First-principles data

At the PBEsol level, YNi5 (P6/mmm) shows an enthalpy of formation of -0.33 eV per atom. As measured, YNi5 (P6/mmm) has a formation enthalpy of -204.6 kJ/mol (298 K, experimental value quoted from Pasturel et al.).

According to PET-MAD-S 1.6+D3(BJ) (machine-learned potential), an ultrathin sheet of Bi3SbTe6 (Cm) (1L nanosheet) has an enthalpy of formation of -0.19 eV per atom.

According to SevenNet-l3i5 (machine-learned potential), TaNbWSe2S4 (Cm) (remark: doubtful: it includes the strain energy of another functional's geometry) has an enthalpy of formation of -0.87 eV per atom.

At the MACE-MPA-0 (machine-learned potential) level, MoCr2Si6 (C222) shows an enthalpy of formation of -0.37 eV per atom.

According to PBE, RuWO5 (Amm2) (remark: doubtful: it includes the strain energy of another functional's geometry) has an enthalpy of formation of -1.54 eV per atom.

According to PBEsol, Cs2NF (Imm2) has an enthalpy of formation of -0.37 eV per atom.

At the vdW-DF-C09 level, ScSbSeTe2 (R3m) shows an enthalpy of formation of -0.82 eV per atom.

According to LDA, HfZrCl8 (P-1) (remark: doubtful: it includes the strain energy of another functional's geometry) has an enthalpy of formation of -2.02 eV per atom.

At the MS2 level, cobalt sulfarsenide (P213) (remark: doubtful: it includes the strain energy of another functional's geometry) shows an enthalpy of formation of -0.60 eV per atom.

At the r2SCAN level, RuPt (C2/m) (remark: doubtful: it includes the strain energy of another functional's geometry) shows an enthalpy of formation of 0.10 eV per atom.

According to PBEsol, SnPbSeTe (P4/nmm) has an enthalpy of formation of -0.41 eV per atom.

At the PBE level, KAgIn2Se4 (I-4) shows an enthalpy of formation of -0.61 eV per atom.

At the SevenNet-0 (machine-learned potential) level, In4GaAs5 (Imm2) shows an enthalpy of formation of -0.25 eV per atom.

According to PBE, Ba2MnFeO6 (P4/mmm) (remark: doubtful: it includes the strain energy of another functional's geometry) has an enthalpy of formation of -2.00 eV per atom.

According to PBE, InGaS3 (Cc) (remark: doubtful: it includes the strain energy of another functional's geometry) has an enthalpy of formation of -0.58 eV per atom.

At the PET-OMAD-S (machine-learned potential) level, Ga2AlP3 (I-4m2) shows an enthalpy of formation of -0.46 eV per atom.